Calculated properties

## Cu2Hg2AsI3 (space group P-4m2)
HSE results
volume per atom: 31.7 Å³ per atom

## Na2As2SeS3 (space group P1)
r2SCAN+rVV10 results
volume per atom: 23.6 Å³ per atom

## AuLi2P (space group C2/c)
r2SCAN+rVV10 results
volume per atom: 17.7 Å³ per atom

## Cs2Sn2S5 (space group P-43m)
r2SCAN+rVV10 results
volume per atom: 39.3 Å³ per atom

## PbAg3SI3 (space group R3m)
r²SCAN results
volume per atom: 31.9 Å³ per atom

## In2HgPt3 (space group P-6m2)
r2SCAN+rVV10 results
volume per atom: 20.4 Å³ per atom

## BaAlGe (space group P63/mmc)
rev-vdW-DF2 results
volume per atom: 27.9 Å³ per atom

## Ba2Hg (space group I4/mmm)
r²SCAN results
volume per atom: 45.7 Å³ per atom
measured: volume 44.66 Å³/atom (diffraction)

## Au2K2Cs (space group I4/mmm)
GGA-PBEsol results
volume per atom: 37.4 Å³ per atom

## SrPdTl2 (space group Cmcm)
r²SCAN results
volume per atom: 25.8 Å³ per atom
measured: volume 25.20 Å³/atom (273 K, diffraction)

## SnFeLu (space group F-43m)
r²SCAN results
volume per atom: 22.4 Å³ per atom

## LiSmHoAl (space group F-43m)
r²SCAN results
volume per atom: 24.7 Å³ per atom

## TiK2O2F2 (space group P21/m)
r2SCAN+rVV10 results
volume per atom: 14.7 Å³ per atom

## Cd4Pd5Si (space group P4/mmm)
r²SCAN results
volume per atom: 16.3 Å³ per atom

## Ga3Ni3Ge4 (space group Im-3m)
r²SCAN results
volume per atom: 14.9 Å³ per atom

## Sn4Cu3Te2I7 (space group P3m1)
HSE06+D3 results
volume per atom: 32.1 Å³ per atom

## MoTaSe2S2 (space group P-6m2)
rev-vdW-DF2 results
volume per atom: 19.9 Å³ per atom

## VGa2TlSe6 (space group P1)
r2SCAN+rVV10 results
volume per atom: 26.4 Å³ per atom

## PbGeF6 (space group R-3)
r2SCAN+rVV10 results
volume per atom: 12.3 Å³ per atom

## TaK3Te2Se2 (space group Fmm2)
r2SCAN+rVV10 results
volume per atom: 35.1 Å³ per atom

## LiCo2Al4 (space group P4/mmm)
r²SCAN results
volume per atom: 13.4 Å³ per atom

## Ti3Cr3BP2 (space group P-62m)
r²SCAN results
volume per atom: 12.3 Å³ per atom

## Al2PtMg (space group Cmcm)
r²SCAN results
volume per atom: 17.2 Å³ per atom

## Pd3AuH (space group Pm-3m)
GGA-PBE results
volume per atom: 13.2 Å³ per atom